Calculated properties

| compound | symmetry | system | functional | remark | highest optical phonon frequency at Γ [1/cm] | expt. |
|---|---|---|---|---|---|---|
| CdHg$_{2}$MgSe$_{4}$ | R3m | - | PBEsol | without LO-TO splitting | 284 | - |
| Ge$_{2}$IrLa | Cmcm | - | PBEsol | without LO-TO splitting | 254 | - |
| HfNbS$_{8}$Zr$_{2}$ | I4/mmm | - | MACE-MPA-0 (machine-learned potential) | without LO-TO splitting | 281 | - |
| Co$_{2}$CuO$_{4}$Pt | P2/m | - | SevenNet-l3i5 (machine-learned potential) | without LO-TO splitting | 690 | - |
| C$_{3}$H$_{5}$N$_{5}$ | P2$_{1}$/c | 4 GPa | r2SCAN+D3(BJ) | without LO-TO splitting | 3209 | - |
| IrPb$_{2}$U | Immm | - | PET-OMat-S (machine-learned potential) | without LO-TO splitting | 182 | - |
| CdPb$_{3}$Se$_{4}$ | I4/mmm | - | GFN1-xTB (tight binding) | without LO-TO splitting | 174 | - |
| CuInIrZr | F$\bar{4}$3m | - | PBEsol | without LO-TO splitting | 190 | - |
| hexagonal La$_{2}$O$_{2}$S | - | +1.5% (0001) biaxial strain | MACE-MPA-0 (machine-learned potential) | without LO-TO splitting | 383 | - |
| Sc5Ag4Al | P4/mmm | - | MACE-MPA-0 (machine-learned potential) | without LO-TO splitting | 250 | - |
| C$_{5}$FeS$_{5}$ | C2/c | - | r2SCAN+rVV10 | without LO-TO splitting | 1428 | - |
| CO$_{2}$ | P4$_{2}$/mnm | 1 GPa | SevenNet-l3i5+D3(BJ) (machine-learned potential) | without LO-TO splitting | 2312 | CO2 (alpha-CO2 (cubic), Pa-3): highest zone-centre phonon = 2344 cm⁻¹ (film, 65 K, infrared transmission spectroscopy) |